r2SCAN meta-GGA predicts that Cr$_{23}$C$_6$ (Fm-3m) has a unit cell dimension a of 10.715 Å. When it is measured, a = 10.638 Å (cubic).
BLYP gives wurtzite-derived zinc silicon nitride a unit cell dimension a of 5.329 Å, a lattice parameter b of 6.366 Å and a cell parameter along the c axis of 5.115 Å. In the lab, ZnSiN2 (Pna21) shows a = 5.246, b = 6.28, c = 5.022 Å (powder XRD, on the paper's own axes).
PBE+D3 gives rhombohedral Bi (R-3m) a unit cell dimension a of 4.533 Å and a cell parameter along the c axis of 11.653 Å. When it is measured, a = 4.537, c = 11.838 Å (As type, hexagonal axes, X-ray diffraction).
PBE0 predicts that AuCu3-type Pt$_3$Tm has a unit cell dimension a of 4.050 Å. In experiments on it, a = 4.042 Å (ordered Cu3Au type).
r²SCAN+D3 predicts that orthorhombic Cs2ZnGe3Te8 (P2_12_12_1) has a unit cell dimension a of 8.180 Å, a lattice parameter b of 13.208 Å and a cell parameter along the c axis of 18.873 Å. Experiment gives it a = 8.134, b = 13.114, c = 18.826 Å (293 K, diffraction, on the paper's own axes).
rev-vdW-DF2 predicts that Bi$_2$Mg$_2$Ca (P-3m1) has a unit cell dimension a of 4.756 Å and a cell parameter along the c axis of 7.643 Å. When it is measured, a = 4.724, c = 7.651 Å (173 K, diffraction).
HSEsol predicts that InCsCl$_3$ (I4/m) has a unit cell dimension a of 16.900 Å and a cell parameter along the c axis of 10.974 Å.
revPBE gives AlH3 (R-3c) a unit cell dimension a of 4.619 Å and a cell parameter along the c axis of 11.903 Å. When it is measured, a = 4.449, c = 11.804 Å (α).
optB86b-vdW predicts that chalcopyrite-type zinc silicon phosphide has a unit cell dimension a of 5.390 Å and a cell parameter along the c axis of 10.497 Å. In the lab, it shows a = 5.4, c = 10.441 Å (chalcopyrite, 298 K).
HSE06 hybrid DFT predicts that Hf$_3$Ge$_2$ (P4/mbm) has a unit cell dimension a of 7.122 Å and a cell parameter along the c axis of 3.717 Å. Measurements on Hf3Ge2 (P4/mbm) find a = 7.06, c = 3.72 Å (U3Si2 type).
DFT (PBE) gives InCl3 (C2/m) a unit cell dimension a of 6.589 Å, a lattice parameter b of 11.408 Å, a cell parameter along the c axis of 7.164 Å and a β of 106.66 degrees. In the lab, it shows a = 6.415, b = 11.09, c = 6.292 Å (229.99 K, X-ray diffraction, on the paper's own axes).
MS2 gives ZrCl4 (P2/c) a unit cell dimension a of 6.656 Å, a lattice parameter b of 7.782 Å, a cell parameter along the c axis of 6.286 Å and a β of 107.85 degrees. Measurements on it find a = 6.361, b = 7.407, c = 6.256 Å (X-ray diffraction, on the paper's own axes).
vdW-DF-cx gives cadmium silicon phosphide chalcopyrite a unit cell dimension a of 5.666 Å and a cell parameter along the c axis of 10.498 Å. When CdSiP2 (I-42d) is measured, a = 5.678 Å.
OFR2 gives rhombohedral bismuth triiodide (R-3) a unit cell dimension a of 7.547 Å and a cell parameter along the c axis of 20.925 Å. In the lab, it shows a = 7.525, c = 20.703 Å (trigonal layered).
PBE0 predicts that hexagonal pentatitanium trisilicide has a unit cell dimension a of 7.406 Å and a cell parameter along the c axis of 5.090 Å. In the lab, it shows a = 7.448, c = 5.114 Å (hexagonal).
BEEF-vdW gives rock-salt lanthanum antimonide a unit cell dimension a of 6.587 Å. As measured, LaSb (Fm-3m) has a = 6.501 Å (diffraction).
OFR2 gives ZnTm (Pm-3m) a unit cell dimension a of 3.461 Å. Experimentally, ZnTm (Pm-3m) has a = 3.51 Å.
r2SCAN meta-GGA predicts that α-As2Te3 (C2/m) has a unit cell dimension a of 15.045 Å, a lattice parameter b of 4.029 Å, a cell parameter along the c axis of 10.179 Å and a β of 94.01 degrees. In the lab, it shows a = 14.4 Å (300 K, on the paper's own axes).
DFT (PBE) predicts that antiferroelectric orthorhombic sodium niobate (Pbcm) has a unit cell dimension a of 5.569 Å, a lattice parameter b of 5.646 Å and a cell parameter along the c axis of 15.599 Å. Experiment gives it a = 3.898 Å (perovskite, on the paper's own axes).
HSE06 hybrid DFT gives CaMn2O4 (Pbcm) a unit cell dimension a of 3.173 Å, a lattice parameter b of 9.990 Å and a cell parameter along the c axis of 9.657 Å. In experiments on it, a = 3.147, b = 9.953, c = 9.672 Å (20 K, diffraction, on the paper's own axes).
DFT (PBEsol) gives Mn3O4 (I41/amd) a unit cell dimension a of 5.687 Å and a cell parameter along the c axis of 9.299 Å. When it is measured, a = 5.76, c = 9.46 Å (hausmannite).
r²SCAN0 gives PbCl2-type barium bromide a unit cell dimension a of 8.310 Å, a lattice parameter b of 4.983 Å and a cell parameter along the c axis of 9.959 Å. In experiments on it, a = 8.276, b = 4.956, c = 9.919 Å (diffraction, on the paper's own axes).
revPBE+D3 predicts that FeB-type NiY has a unit cell dimension a of 6.906 Å, a lattice parameter b of 4.169 Å and a cell parameter along the c axis of 5.351 Å. Measurements on it find a = 7.12 Å (single crystal, single-crystal rotation and Weissenberg X-ray photographs, on the paper's own axes).
DFT-LDA gives Zn$_3$P$_2$S$_8$ (P-4n2) a unit cell dimension a of 7.583 Å and a cell parameter along the c axis of 8.996 Å. As measured, it has a = 7.823, c = 9.053 Å (diffraction).